{"compound": "rock salt GdN", "system": "-1% biaxial strain in the (110) plane", "method": "PBE", "maximum local spin moment [μB]": 6.804, "energy relative to the unstrained structure [meV/atom]": 3.347, "avg. in-plane stress (+ = tension) [GPa]": -3.309, "measured": "GdN (Fm-3m): ordered moment 7 μB (film, 79.4 nm, for Gd, SQUID saturation magnetisation)"}